Calculated properties

Within PBEsol, Ta2BS2 (R-3m) is found to have a volume per atom of 16.0 A^3/atom.
hexagonal Sc2Ti3B2C4 (P6_3/mmc) was studied in r2SCAN, where its volume per atom equals 10.6 A^3/atom.
rhombohedral Cs8HO3 (R-3m) was studied in r2SCAN+rVV10, where its volume per atom equals 45.1 A^3/atom.
monoclinic PdPt4Au (C2/m) was studied in PBEsol, where its volume per atom equals 15.3 A^3/atom.
hexagonal GaSi3O3N3 (P-6m2) was studied in r2SCAN, where its volume per atom equals 15.4 A^3/atom.
tetragonal NaCa2NiCl3 (P4/mmm) was studied in r2SCANh, where its volume per atom equals 24.9 A^3/atom.
cubic BaSnO3 (Pm-3m) was studied in r2SCAN+rVV10, where its volume per atom equals 14.0 A^3/atom. Experimentally, it has a volume of 13.87 Å³/atom (diffraction).
tetragonal Sr2ZnGe2OSe6 (P-42_1m) was studied in r2SCAN+rVV10, where its volume per atom equals 25.6 A^3/atom.
Within r2SCAN+rVV10, GaP4N7 (C2/c) is found to have a volume per atom of 11.5 A^3/atom.
trigonal Ca3N2 (P-3m1) was studied in r2SCAN, where its volume per atom equals 17.1 A^3/atom.
monoclinic ZnMo2O4 (C2/c) was studied in r2SCAN, where its volume per atom equals 11.2 A^3/atom.
orthorhombic CdBeTe2 (Pmc2_1) was studied in r2SCAN+rVV10, where its volume per atom equals 28.0 A^3/atom.
Within r2SCAN+rVV10, tetragonal CsAg2Zn2AsTe2 (P-4m2) is found to have a volume per atom of 26.6 A^3/atom.
Within r2SCAN+rVV10, LiInO2 (I41/amd) is found to have a volume per atom of 10.7 A^3/atom.
Within r2SCAN, PdPtIn2 (P-3m1) is found to have a volume per atom of 18.9 A^3/atom.
monoclinic LiRuO2 (C2/m) was studied in r2SCAN, where its volume per atom equals 9.2 A^3/atom.
Within r2SCAN, orthorhombic Mn2AlO6 (Pbcn) is found to have a volume per atom of 8.9 A^3/atom.
Li6Nb2O7 (P-1) was studied in r2SCAN, where its volume per atom equals 9.8 A^3/atom.
orthorhombic Ru4GaAl4Ge (Pmma) was studied in r2SCAN, where its volume per atom equals 13.7 A^3/atom.
monoclinic AgGaSeS (Cc) was studied in HSE06, where its volume per atom equals 23.4 A^3/atom.
Within r2SCANh, La16CuIr7O48 (P-1) is found to have a volume per atom of 14.5 A^3/atom.
Within rev-vdW-DF2, BaSrAs (R-3m) is found to have a volume per atom of 46.8 A^3/atom.
monoclinic SrHf2ZrN4 (P2/m) was studied in r2SCAN, where its volume per atom equals 12.9 A^3/atom.
rhombohedral CdIn15O24 (R-3) was studied in r2SCAN, where its volume per atom equals 13.2 A^3/atom.